First-principles data

CdBiAsO5 (P-1) was studied in SevenNet-l3i5 (machine-learned potential), where its volume per atom equals 15 A^3/atom.

Within DFT-HSE06, CdZrN2 (I41/amd) (+0.5% uniaxial strain along [001]) is found to have a computed lowest direct bandgap of 2.681 eV, an elastic strain energy of 0.092 meV atom⁻¹ and a σ (uniaxial, tension positive) of 0.596 GPa.

NbWCoCu (No. 25) was studied in HSEsol, where its DOS near EF (about ±0.2 eV) equals 0.482 states/eV per atom and its mean carrier speed at the Fermi energy equals 5.044 10⁵ m/s.

Ni5IrGe3 (No. 38) was studied in DFT-r2SCAN, where its DOS near EF (about ±0.2 eV) equals 0.347 states/eV per atom, its Voigt–Reuss–Hill shear modulus equals 73.01 GPa, its Young's modulus E in the Hill approximation equals 195.8 GPa, its νH equals 0.341, its polycrystalline longitudinal sound velocity equals 5.315 km s⁻¹ and its vt (polycrystal) equals 2.610 km s⁻¹.

Within DFT (LDA), Al4BP5 (No. 160) is found to have a volume per atom of 18 A^3/atom.

Within DFT (LDA), Hg3S2Se (No. 186) (under an applied pressure of 2 GPa) is found to have a volume per atom of 25 A^3/atom.

Al3Ga4P6As (No. 160) was studied in DFT-PBEsol, where its directionally averaged hole effective mass (harmonic mean) equals 0.264 m₀.

TaNb2SiC4 (No. 156) (ordering with P3m1 symmetry, 40% of pairs unlike) was studied in DFT-PBEsol, where its volume per atom equals 13 A^3/atom.

Within PET-OMAD-S (machine-learned potential), Ge3SnSe2Te2 (No. 123) is found to have a formation energy per atom of -0.2 eV atom⁻¹.

Hf2Rh (No. 139) was studied in DFT-r2SCAN, where its volume per atom equals 18 A^3/atom.

delta-Ni5Ga3 was studied in PBEsol+DMFT, where its max. long-lived d moment (PM state) equals 0.068 μB, its max. instantaneous d moment equals 0.995 μB and its quasiparticle mass renormalization equals 1.342.

Within DFT-PBEsol, TaNb2Co8Al (R3m) is found to have a cell length a of 4.665 Å, a lattice parameter c of 22.87 Å, a crystallographic density Dx of 10.00 g/cm³, a mean NN distance of 2.441 Å, a minimum first-shell coordination distance d_min of Al of 2.698 Å and a d_max from Al to its first coordination shell of 2.840 Å.

Y4SnAsS2 (No. 10) was studied in DFT-r2SCAN, where its formation energy per atom equals -1.8 eV atom⁻¹.

In experiments on BeTe (F-43m), the smallest direct gap is 4.2 eV. Within M08-SO, zinc-blende BeTe is found to have a computed lowest direct bandgap of 6.400 eV.

HfSn2Te6 (No. 12) (-1% uniaxial strain parallel to [001]) was studied in r2SCAN+D3(BJ) (remark: doubtful), where its DOS near EF (about ±0.2 eV) equals 0.427 states/eV per atom.

B2 AgSc (Pm-3m) was studied in AM05, where its DOS near EF (about ±0.2 eV) equals 0.874 states/eV per atom and its mean carrier speed at the Fermi energy equals 4.279 10⁵ m/s.

Within DFT-PBEsol, Ni3Te4 (No. 166) is found to have a compression modulus of 80 GPa.

Within r2SCAN+D3(BJ), AlSH (No. 1) is found to have a volume per atom of 19 A^3/atom.

Zr5Cu3 (P4/mmm) (+1% biaxial strain in the (001) plane) was studied in DFT-PBEsol, where its volume per atom equals 18 A^3/atom.

Co2CrGaO6 (R3) (-0.8% biaxial strain in the (0001) plane) was studied in DFT-PBEsol, where its largest atomic spin magnetic moment equals 2.518 μB, its median energy of optical transitions equals 1.306 eV, its elastic strain energy equals 1.508 meV atom⁻¹ and its mean biaxial stress (tension positive) equals -3.129 GPa.

Within PET-OMat-S (machine-learned potential), Pd3Si4 (C2/m) (-1% biaxial strain in the (001) plane) is found to have a volume per atom of 16 A^3/atom.

HfTa3Zn8 (No. 156) (in the HfZr3Zn8 lattice) was studied in DFT-PBEsol, where its mean NN distance equals 2.650 Å and its average of the 16 shortest interatomic distances from the Ta site equals 3.039 Å.

Measurements on unstrained HfSe3 (P21/m) find a band gap of 1.02 eV. HfSe3 (No. 11) (-1% uniaxial strain parallel to [100]) was studied in HSE06+D3, where its computed bandgap equals 0.9 eV.

Within DFT-r2SCAN, Ir3CuZn4 (No. 47) is found to have a crystallographic density Dx of 13.98 g/cm³ and a mean NN distance of 2.585 Å.

Measurements on WSSe (P3m1) find an optical gap of 1.84 eV (film, 1 layer, photoluminescence band centre). Within DFT-HSE06, 2H-WSSe (P63mc) is found to have a computed bandgap of 0.0 eV.

RuCo2IrRh2Al6 (No. 42) was studied in DFT-PBEsol, where its compression modulus equals 213 GPa.

When Ti2Ni (Fd-3m) is measured, the formation enthalpy is -80.4 kJ/mol (298 K). Within DFT-PBEsol, Ti2Ni (No. 140) is found to have a formation energy per atom of -0.3 eV atom⁻¹.

Within PET-OMat-S (machine-learned potential), Hg3Sn2Se5 (No. 139) (remark: without LO-TO splitting) is found to have a highest Γ-point phonon frequency of 130 1/cm.

Within DFT-r2SCAN, BaSbO3 (No. 12) (+1.5% uniaxial strain parallel to [001]) is found to have an elastic strain energy of 1.667 meV atom⁻¹ and a σ (uniaxial, tension positive) of 2.482 GPa.

Experimentally, unstrained LuB12 (Fm-3m) has a band gap of 0 eV (a metal, no gap). LuB12 (No. 225) (in the NpB12 lattice) was studied in r2SCAN-L, where its computed bandgap equals 0.0 eV.

Within DFT-HSE06, Cu2CdSiTe4 (No. 40) (shear strain of +6.75% between the [100] and [010] directions) is found to have a mean NN distance of 2.589 Å, a minimum first-shell coordination distance d_min of Si of 2.536 Å and a d_max from Si to its first coordination shell of 2.555 Å.

Within DFT-HSE06, TaCoSe5 (No. 63) (+2.25% strain along [100], no Poisson relaxation) is found to have a computed bandgap of 0.0 eV.